Compound	Space group	System	Functional	Remark	Result	expt.
FeCoB₂	Pmn2₁, No. 31	+0.75% (010) biaxial strain	PBEsol	-	atomic volume 8 Å^3/atom	-
Cs2SnGeCl6	Pm	-	r2SCAN	-	avg. NN distance at the Cs site (7 neighbors) 3.576 Å	-
Al₆P₅As	P4̄m2, No. 115	-	PBE0@PBE	-	calculated Eg 2.8 eV	-
Ba₂BiNbO₆	P4/mmm, No. 123	-	vdW-DF-C09	doubtful: it includes the strain energy of another functional's geometry	formation enthalpy -2.6 eV per atom	-
Sr₂HfTiO₆	I4/m, No. 87	-	SevenNet-0 (machine-learned potential)	-	atomic volume 13 Å^3/atom	-
HfSi₅C₃Ge₃	Pm, No. 6	-	PBEsol	-	N(E) within ~0.4 eV of EF 0.304 states/eV per atom	-
HfVN2	P4/mmm	spins ferromagnetic	PBEsol	-	N(E) within ~0.4 eV of EF 0.689 states/eV per atom; spin polarization ratio near the Fermi energy 32.27 %; max. atomic spin moment ms 0.830 μ_B	-
RuCoAl2	P4/mmm	-	LDA	-	N(E) within ~0.2 eV of EF 0.556 states/eV per atom; mean magnitude of the group velocity on the Fermi surface 4.009 10⁵ m/s	-
MoAg	Cmmm	-	r2SCAN	-	atomic volume 16 Å^3/atom	-
anti-Ruddlesden–Popper Ca₄As₂O	-	-	MACE-MPA-0 (machine-learned potential)	-	atomic volume 23 Å^3/atom	-
BaPbSn₂O₆	Cm, No. 8	-	r2SCAN	-	conduction-band effective mass 0.25 m₀	-
3C-SiC	F4̄3m, No. 216	uniaxial strain ε = +1.2% along [001]	GW (G₀W₀@LDA)	-	calculated minimum direct energy gap 5.706 eV	unstrained SiC (3C, F-43m): smallest direct gap 5.8 eV (X5v-X1c critical point transition, assigned with band calculation, reflectivity)
rock-salt HfN	Fm-3m	-	optB88-vdW	doubtful	mean magnitude of the group velocity on the Fermi surface 11.09 10⁵ m/s	-
HfWN₂	P6̄m2, No. 187	uniaxial strain ε = -1.6% along [0001]	WC	-	N(E) within ~0.2 eV of EF 0.356 states/eV per atom	-
Ni₃Fe	I4/mmm, No. 139	-	PET-OMat-S (machine-learned potential)	-	total energy with respect to the P2/m structure -33.11 meV/atom	-
Ga₂AlInS₆	Cm, No. 8	-	PBE	-	conduction-band effective mass 0.19 m₀	-
BaCaSn₂O₆	I4̄2m, No. 121	-	rigid-ion Morse (force field)	-	lowest zone-center optical phonon frequency (negative if imaginary) -52.20 cm^-1	-
CsNiCl3-type CsCdBr₃	-	+2% [112̄0] uniaxial strain, lateral dimensions fixed	PBE	without LO-TO splitting	highest phonon wavenumber at q = 0 (without LO–TO splitting) 166 cm^-1	-
Zr₄As₅P₃	Pm, No. 6	-	LDA	-	min. As–1NN distance 2.476 Å; distance from arsenic to the furthest atom in its first coordination sphere 2.968 Å	-
Al₄TeSeS₂	P3m1, No. 156	uniaxial strain ε = +3% along [112̄0]	PBE+D3(BJ)	-	avg. transverse strain εT -0.757 %	-
Mg₂CdZnO₄	P4/mmm, No. 123	-	PBEsol	-	elastic stiffness coefficient c44 86.46 GPa	-
La₂Au₂MgSn	P3m1, No. 156	-	PBE	-	lowest zone-center optical phonon frequency (negative if imaginary) 39.06 cm^-1	-
Ge₅Si₉	R3m, No. 160	+3% (101̄0) biaxial strain	PBE	doubtful: the gap is so narrow that the bands may be crossed or inverted	calculated Eg 0.1 eV	-
rutile GeO₂	P4₂/mnm, No. 136	+1% (001) biaxial strain	rigid-ion Morse (force field)	-	atomic volume 10 Å^3/atom	unstrained GeO2 (P42/mnm): volume 9.23 Å³/atom (diffraction)